DFT results

HT-lithium cobaltate; rev-vdW-DF2; a-axis lattice constant: 2.833 Å; c-axis length: 13.895 Å; vs measured: a = 2.82, c = 14.06 Å (layered)
zinc-blende ZnSe in F-43m; OFR2 (remark: without LO-TO splitting); highest phonon wavenumber at q = 0 (without LO–TO splitting): 209 cm-1; vs measured: highest zone-centre phonon = 205 cm⁻¹ (zinc blende, powder, 300 K, Raman scattering)
Li2In2GeSe6 in Cc, #9; r2SCAN+rVV10; E_coh: 3.44 eV/atom
rock-salt samarium(II) telluride, 4f electrons not frozen in the core; revPBE; total magnetic moment per atom: 3.00 μB/atom
hexagonal lanthanum oxysulphide in P-3m1, #164; r²SCAN; E_coh: 6.75 eV/atom
hauerite (MnS2) in Pa-3; PBE; calculated E_g: 0.27 eV; vs measured: band gap = 2.0 eV (approximate value quoted from Zhou et al.)
chalcostibite CuSbS2 in Pnma; r2SCAN0; calculated smallest direct gap: 2.42 eV; vs measured: smallest direct gap = 1.41 eV (orthorhombic chalcostibite, powder, UV-VIS-NIR diffuse reflectance)
tetragonal barium tungsten oxide; r2SCAN+D3; average volume per atom: 16.6 A^3/atom
Cu2Sb-type dimanganese antimonide; revTPSS; Mn spin magnetic moment m_s: 3.38 Bohr magnetons; vs measured: ordered moment = 3.87 μB (Cu2Sb type, for Mn, site M(II))
paraelectric antimony sulphoiodide, using the r2SCAN-rVV10 relaxed structure; r2SCAN+rVV10 with independent particles and G0W0's gap, at long wavelengths; RI: 3.02; optical anisotropy Δn: 0.601; vs measured: SbSI (phase not stated): refractive index = 2.7 (least principal value)
Pr3Ga3Ge2O10S3 in P-62c, #190; revTPSS; average volume per atom: 15.7 A^3/atom
potassium cadmium cyanide (K2Cd(CN)4) in Fd-3m, #227; SCAN; E_form: -0.11 eV/atom
Na2ZnGe2S6 in Cc, #9; revTPSS; E_form: -0.74 eV/atom
RbSc(SeO3)2 in P6_3mc, #186, r2SCAN-optimized structure; r2SCANh; calculated E_g: 5.63 eV; vs measured: optical gap = 4.9 eV (298 K, UV-vis diffuse reflectance)
NaV2O4 in C2/c; r2SCAN+U; longitudinal sound velocity: 6.01 km s⁻¹; transverse sound velocity v_t: 3.24 km s⁻¹; T_D: 382 K
orthorhombic CsPbBr3 in Pnma; r2SCAN0; elastic constant C33: 21.0 GPa; elastic constant C44: 6.0 GPa; elastic constant C66: 7.1 GPa
TlInP2Se6 in P-1, #2; revPBE (remark: it relaxed far from the starting structure); calculated smallest direct gap: 1.75 eV
BaCu2GeS4 in P3_121, #152; AM05; average volume per atom: 21.2 A^3/atom; vs measured: BaCu2GeS4 (P31): volume = 21.65 Å³/atom (diffraction)
orthorhombic palladium diselenide in Pbca, #61; rVV10; a-axis lattice constant: 5.979 Å; b: 6.071 Å; c-axis length: 7.403 Å; vs measured: a = 5.741, b = 5.866, c = 7.691 Å (powder, on the paper's own axes)
orthorhombic strontium dihydride; r²SCAN; a-axis lattice constant: 6.347 Å; b: 3.842 Å; c-axis length: 7.301 Å; vs measured: a = 6.382, b = 3.874, c = 7.322 Å (powder X-ray diffraction, on the paper's own axes)
rock-salt rubidium iodide; optB86b-vdW; zone-center transverse-optic mode frequency ω_TO: 80.1 cm-1; vs measured: zone-centre TO phonon = 75 cm⁻¹ (infrared reflectivity oscillator fit)
potassium lead chloride (KPb2Cl5) in P2_1/c, #14; BEEF-vdW (remark: without LO-TO splitting); highest phonon wavenumber at q = 0 (without LO–TO splitting): 204 cm-1
AlVTe2O8 in P2_1/c, #14, using the r2SCAN-rVV10 relaxed structure; B3LYP; calculated smallest direct gap: 4.29 eV; vs measured: band gap = 2.9 eV (UV-vis diffuse reflectance)
vanadyl molybdate (VMoO5) in P4/n, #85; optB88-vdW; a-axis lattice constant: 6.610 Å; c-axis length: 4.318 Å; vs measured: a = 6.608 Å
CsBiGeS4 in P21/c; B3LYP; a-axis lattice constant: 6.910 Å; b: 7.446 Å; c-axis length: 19.926 Å; unit cell parameter beta: 112.55 °
praseodymium hexaboride (PrB6) in Pm-3m, #221; HSE06; average volume per atom: 10.1 A^3/atom; vs measured: volume = 10.00 Å³/atom (diffraction)
Re2C in P6_3/mmc, #194; optB86b-vdW; isotropic shear modulus: 271 GPa; isotropic Young's modulus: 667 GPa; isotropic transverse contraction ratio: 0.231; elastic constant C11: 738 GPa; elastic constant C12: 231 GPa; elastic constant C13: 211 GPa
Ca3Ga3TaSi2O14 in P321; SCAN; calculated smallest direct gap: 4.79 eV
ZrI3 in Pmmn; MS2; average volume per atom: 42.4 A^3/atom; vs measured: ZrI3 (P63/mcm): volume = 37.78 Å³/atom (diffraction)
BeSO4 in I-4; r2SCAN0; calculated E_g: 10.45 eV
delafossite copper(I) ferrite in R-3m, #166; revTPSS; Fe spin magnetic moment m_s: 3.68 Bohr magnetons; vs measured: ordered moment = 4.4 μB (delafosite, for Fe)
beta-manganese monosulfide in F-43m, #216; HSEsol; E_form: -1.21 eV/atom; vs measured: formation enthalpy = -47.6 kcal/mol (β, sphalerite, 298 K)